DFT results

When Cu4SSeTe2 [P3m1] (+3% biaxial strain in the (10-10) plane) is calculated with HISS+SOC, the calculated band gap is 0.00 eV.
When NbVW [P3̄m1, No. 164] is calculated with r2SCAN+SOC, the calculated band gap is 0.00 eV.
We ran DFT (LDA) on Hf2PdN [R-3m] and found that its calculated band gap is 0.00 eV.
When InGaAl₂N₄ [C2/m, No. 12] is calculated with hybrid DFT (HSE06), the calculated band gap is 3.36 eV.
When CdZnSi₂As₄ [I4̄, No. 82] (+1% biaxial strain in the (100) plane) is calculated with DFT (r2SCAN), the calculated band gap is 1.24 eV.
We ran DFT (r2SCAN) on In₃PAs₂ [Imm2, No. 44] and found that its calculated band gap is 0.37 eV. Measurements on In3PAs2 (alloy, F-43m) find a band gap of 0.7 eV (0 K, transmission edge and photoluminescence).
When NaLiMgSe₂ [P3m1, No. 156] (on the lattice of NaLiMgS2) is calculated with hybrid DFT (HSE06), the calculated band gap is 3.64 eV.
We ran HSE06+D3 on HgPtCl6 [C2/m] (-3% uniaxial strain along [001]) and found that its calculated band gap is 2.57 eV.
We ran WC on cadmium hexafluorozirconate [Fm3̄m, No. 225] (at 16 GPa) and found that its calculated band gap is 6.09 eV.
When zinc-blende SiGe is calculated with PBE0-1/3, the calculated band gap is 2.21 eV. In the lab, Si0.5Ge0.5 (alloy, amorphous) shows an optical gap of 1.43 eV (film, hydrogenated a-Si,Ge:H, about 50 at.% Ge, magnetron sputtered, Tauc plot).
We ran M08-HX on GaAl2P2As [I-4m2] (+1.5% uniaxial strain along [110]) and found that its calculated band gap is 4.08 eV.
When Ag₂ZnGeTe₄ [I4̄2m, No. 121] is calculated with hybrid DFT (HSE06) (remark: doubtful), the calculated band gap is 0.37 eV.
We ran hybrid DFT (HSE06) on Ta3CuZn2 [P4/mmm] and found that its calculated band gap is 0.00 eV.
We ran DFT (LDA) on Zr₂GeC [R3m, No. 160] (on the lattice of Ti2GeC) and found that its calculated band gap is 0.00 eV.
We ran hybrid DFT (HSE06) on CaSnPb3S5 [Imm2] and found that its calculated band gap is 1.03 eV.
We ran r2SCAN+SOC on Ta₂PtAg₃ [R3̄m, No. 166] and found that its calculated band gap is 0.00 eV.
We ran r2SCAN+rVV10 on CoNiGaHg [Pmmm, No. 47] and found that its calculated band gap is 0.00 eV.
When Pt₂Cu₂AsPS₄ [Cm, No. 8] (at 8 GPa) is calculated with DFT (r2SCAN) (remark: doubtful: the gap is so narrow that the bands may be crossed or inverted), the calculated band gap is 0.06 eV.
When NiSnSb [Pmn2₁, No. 31] is calculated with DFT (LDA), the calculated band gap is 0.00 eV.
When Hf₂PtPd [P4/mmm, No. 123] is calculated with TM, the calculated band gap is 0.00 eV.
We ran DFT (r2SCAN) on Sc2S [P4/nmm] (-0.75% biaxial strain in the (100) plane) and found that its calculated band gap is 0.00 eV.
When L12 TiPd3 [Pm-3m] (+1.5% biaxial strain in the (111) plane) is calculated with r2SCAN+rVV10, the calculated band gap is 0.00 eV.
When T′-La2CuO4 [I4/mmm] (+2% biaxial strain in the (001) plane, other dimensions held) is calculated with PBEsol+DMFT, the calculated band gap is 0.00 eV.
We ran hybrid DFT (HSE06) on Y₄InGaN₆ [P2/m, No. 10] (on the lattice of Sc4InGaN6) and found that its calculated band gap is 1.76 eV.
We ran vdW-DF-cx on strontium titanium oxide [R3̄, No. 148] (-1.5% biaxial strain in the (10-10) plane) and found that its calculated band gap is 3.67 eV. As measured, unstrained SrTiO3 (cubic perovskite, Pm-3m) has a band gap of 3.2 eV.
When BaAg2SiS2Te2 [C2] is calculated with PBEsol+D3, the calculated band gap is 0.51 eV.
When Y₂ZnGa₃ [P3m1, No. 156] is calculated with hybrid DFT (HSE06), the calculated band gap is 0.00 eV.
We ran r2SCANh on antifluorite Mg2Ge [Fm-3m] and found that its calculated band gap is 0.77 eV. Experiment gives Mg2Ge (Fm-3m) a band gap of 0.55 eV (cubic).
When VSnO₄ [I4₁md, No. 109] is calculated with r2SCAN+SOC, the calculated band gap is 0.54 eV.
We ran B3PW91 on CsTlTiF₆ [P312, No. 149] (on the lattice of CsTlZrF6) and found that its calculated band gap is 5.98 eV.
When KLi₂Sb [R3m, No. 160] is calculated with hybrid DFT (HSE06), the calculated band gap is 0.98 eV.
We ran HSE12+SOC on BaSrAuZn [R3m, No. 160] and found that its calculated band gap is 0.00 eV.